Computed values

With ωB97X, we obtain for double perovskite strontium aluminum tantalate [No. 225] (-2.4% axial strain in the [001] direction) a V/N of 12 Å³ per atom.
Calculations on TaAlC2 [No. 123] with HSE06 yield a V/N of 10 Å³ per atom.
With PBEsol, we obtain for germanium carbide [No. 45] a V/N of 11 Å³ per atom.
Calculations on TiPdAl [P63/mmc] with EAM (force field) yield a V/N of 17 Å³ per atom.
Calculations on CdHg3ZnSe5 [No. 44] (pressure: 8 GPa) with Stillinger-Weber (force field) yield a V/N of 24 Å³ per atom.
Calculations on ZrTi3Ge2 [No. 107] with HSE06 yield a V/N of 17 Å³ per atom.
Calculations on LaNiAl2 [No. 63] with PBEsol yield a V/N of 19 Å³ per atom.
Calculations on Ta4ON [I-4m2] with SevenNet-l3i5 (machine-learned potential) yield a V/N of 14 Å³ per atom.
With vdW-DF2, we obtain for Al3Ge [Pm-3m] a V/N of 19 Å³ per atom.
With SevenNet-0 (machine-learned potential), we obtain for BeZn3O4 [I-42m] (at 7.5 GPa) a V/N of 10 Å³ per atom.
Calculations on Sr3Ag2Mg2P4 [No. 164] (biaxial ε∥ = -1%, (10-10) plane) with HSE06 yield a V/N of 23 Å³ per atom.
With BEEF-vdW, we obtain for YWO4 [Cmmm] (-1% biaxial strain in the (001) plane) a V/N of 13 Å³ per atom.
Calculations on AuSb [No. 11] with PBEsol yield a V/N of 22 Å³ per atom.
With r²SCAN, we obtain for NbSi [No. 63] a V/N of 15 Å³ per atom.
Calculations on BaCa2S3 [No. 71] with PET-OMAD-S (machine-learned potential) yield a V/N of 27 Å³ per atom.
With PBEsol, we obtain for Ca3Ga2O6 [No. 139] a V/N of 12 Å³ per atom.
With HSE06, we obtain for Rb4HClBr2 [P2/m] (-2% uniaxial strain along [001]) a V/N of 37 Å³ per atom.
Calculations on NiCuIn4 [No. 123] with PBEsol yield a V/N of 20 Å³ per atom.
With SevenNet-0 (machine-learned potential), we obtain for YZrSn [No. 129] a V/N of 26 Å³ per atom.
Calculations on Mo3Ag [No. 10] with HSE06 yield a V/N of 16 Å³ per atom.
With HISS, we obtain for KMgCuS2 [No. 13] (pressure: 4.5 GPa) a V/N of 21 Å³ per atom.
Calculations on Bi3SbSe2Te4 [R3m] (-0.75% uniaxial strain along [1-100]) with GFN1-xTB (tight binding) yield a V/N of 29 Å³ per atom.
Calculations on Ga3BN4 [No. 215] with LDA yield a V/N of 10 Å³ per atom.
Calculations on Pd3PtAg2S6 [No. 164] (pressure: 16 GPa) with PBEsol yield a V/N of 15 Å³ per atom.
Calculations on Ti3GaN4 [No. 221] with r²SCAN yield a V/N of 10 Å³ per atom.
Calculations on ScAlN2 [No. 12] (-1% axial strain in the [100] direction) with PBEsol yield a V/N of 10 Å³ per atom.
In experiments on InCl (P213), the volume is 29.56 Å³/atom (diffraction). Calculations on indium(I) chloride [No. 194] with LDA yield a V/N of 36 Å³ per atom.
With vdW-DF-cx, we obtain for BaCdAu2Zn [No. 22] a V/N of 24 Å³ per atom.
Calculations on ZrGaAl2 [No. 139] (pressure: 20 GPa) with rVV10 yield a V/N of 15 Å³ per atom.
Calculations on Ti2Ir3Ga [No. 123] with HSE06 yield a V/N of 15 Å³ per atom.
With PBEsol, we obtain for Mg4SeTe3 [No. 160] (biaxial ε∥ = -0.8%, (0001) plane) a V/N of 31 Å³ per atom.
As measured, unstrained Nb3B4 (Immm) has a volume of 10.97 Å³/atom (diffraction). With HSE06, we obtain for Nb3B4 [No. 71] (biaxial ε∥ = -2.4%, (100) plane) a V/N of 10 Å³ per atom.